With DFT (PBE), we obtain for cubic Cs2HgSe (cesium mercury selenide) (Pm-3m) an E_f of -0.72 eV per atom.

With DFT (PBE), we obtain for orthorhombic FeMoAs2 (iron molybdenum arsenide) (Pmn2_1) a cell parameter a of 3.348 Å, a b-axis length of 5.810 Å, a c of 6.343 Å, a crystal density of 8.120 g cm⁻³, a mean nearest-neighbour (NN) spacing of 2.465 Å and a shortest Mo–X distance (X in the first shell) of 2.458 Å.

With PBE0@PBE, we obtain for monoclinic yttria (P2_1/m) ((010)-plane biaxial strain: +1.5%) a theoretical band gap of 5.32 eV. As measured, unstrained Y2O3 (cubic, Ia-3) has a band gap of 5.6 eV.

Calculations on orthorhombic Pb2FeNbO6 (lead iron niobium oxide) (Pmm2) (FM state) with LDA+U (remark: doubtful) yield a V/N of 12.6 Å3/atom.

Calculations on trigonal WMoSe4 (tungsten molybdenum selenide) (P-3m1) with GFN1-xTB (tight binding) (remark: doubtful: it relaxed to a cell whose proportions differ from the given one's by over 8%) yield a V/N of 19.3 Å3/atom.

Calculations on tetragonal Hf4N3 (hafnium nitride) (I4/mmm) (uniaxially strained by -1.5% along [001]) with DFT (PBEsol) yield a mean density of states in a window of roughly ±0.2 eV centred on EF of 0.439 states/eV per atom, an elastic strain energy of 3.772 meV atom⁻¹ and a σ (uniaxial, tension positive) of -5.925 GPa.

Calculations on tetragonal Ba2CuO2Te (P4/mmm) (uniaxially strained by +1% along [001]) with DFT (PBEsol) yield a mean density of states in a window of roughly ±0.2 eV centred on EF of 0.400 states/eV per atom.

Calculations on rock-salt TiN (Fm-3m) with r²SCAN+rVV10 yield a V/N of 9.5 Å3/atom. In experiments on TiN (Fm-3m), the volume is 9.51 Å³/atom (diffraction).

Calculations on Ga2AlAs3 (Imm2) (-2% biaxial strain in the (001) plane) with DFT (PBEsol) (remark: without LO-TO splitting) yield a highest-frequency Γ mode without LO–TO splitting of 369 1/cm.

With DFT (PBEsol), we obtain for LuYAl2O6 (R32) a crystal density of 6.948 g cm⁻³, a mean nearest-neighbour (NN) spacing of 1.944 Å, a cell parameter a of 5.231 Å, a c of 12.52 Å and a mean bond length between the Lu site and its 3 nearest neighbours of 2.165 Å.

With r²SCAN+rVV10, we obtain for orthorhombic Ga4PAs3 (Amm2) ((001)-plane biaxial strain: -1.5%) (remark: doubtful) an average electron effective mass of 0.10 m_e. Experiment gives GaP0.25As0.75 (alloy, F-43m) an electron mass of 0.15 m_e (5.7e+18 carriers per cm³, 300 K, n-type, reflectivity and Faraday rotation).

With PET-OMat-S (machine-learned potential), we obtain for tetragonal Fe3Co2Pd intermetallic (P4/mmm) (remark: without LO-TO splitting) a highest-frequency Γ mode without LO–TO splitting of 260 1/cm.